## Sr2Y2Ni4O11 (strontium yttrium nickel oxide) [#65]
PBE+U results
largest spin moment on one atom: 1.370 μB

## Zn2SeTe [P2]
MACE-MPA-0 (machine-learned potential) results
volume: 24.0 Å³/atom

## Ti4C3N [#166], -2.25% (0001) biaxial strain
PBE results
volume: 9.7 Å³/atom

## ordered Sc0.75Ga0.25N [#166]
PBEsol results
remark: without LO-TO splitting
highest zone-center phonon: 661 cm-1

## WAl2 [Cmmm]
PBEsol results
density: 8.792 g/cm³
mean distance to the nearest neighbour: 2.677 Å
lattice constant a: 3.646 Å
lattice constant b: 11.90 Å
lattice constant c: 4.139 Å
mean distance from the W site to its 12 nearest neighbours: 2.773 Å

## W2B (tungsten boride) [#60]
AM05 results
volume: 12.8 Å³/atom
experiment: W2B (I4/mcm): volume = 12.26 Å³/atom (diffraction)

## YSc2N3 (yttrium scandium nitride) [#139]
PBE results
remark: without LO-TO splitting
highest zone-center phonon: 574 cm-1

## La2FeTiO6 (lanthanum iron titanium oxide) [#123]
PBE results
magnetic moment: 0.33 μB/atom

## MgC6 (magnesium carbide) [#191]
PBE results
volume: 17.6 Å³/atom

## TaW7 intermetallic [#10], uniaxial [001] strain of -1.5%
LDA results
density of states within about 0.2 eV of the Fermi level: 0.409 states/eV per atom

## BiInSe3 (bismuth indium selenide), nanosheet
PBE+D4 results
lowest optical phonon at the zone centre (negative if imaginary): 32.37 cm⁻¹

## Pt3S2Se4 [#156], +0.5% (0001) biaxial strain
PBE+D3(BJ) results
energy relative to the unstrained cell: 0.642 meV/atom
mean in-plane stress, positive in tension: 1.008 GPa

## hexagonal diamond Si [#194]
HSE06 results
theoretical band gap: 0.97 eV
experiment: band gap = 1.2 eV (4-layer polytype, optical transmission)

## ordered W0.5Mo0.5SSe [#187], -1.5% (0001) biaxial strain
PBE+D3(BJ) results
remark: without LO-TO splitting
highest zone-center phonon: 463 cm-1

## InAl3NAs3 [#8], +2% (001) biaxial strain
r²SCAN results
theoretical band gap: 0.84 eV

## NiRu [P4/mmm]
PET-OMat-S (machine-learned potential) results
formation energy: 0.17 eV/atom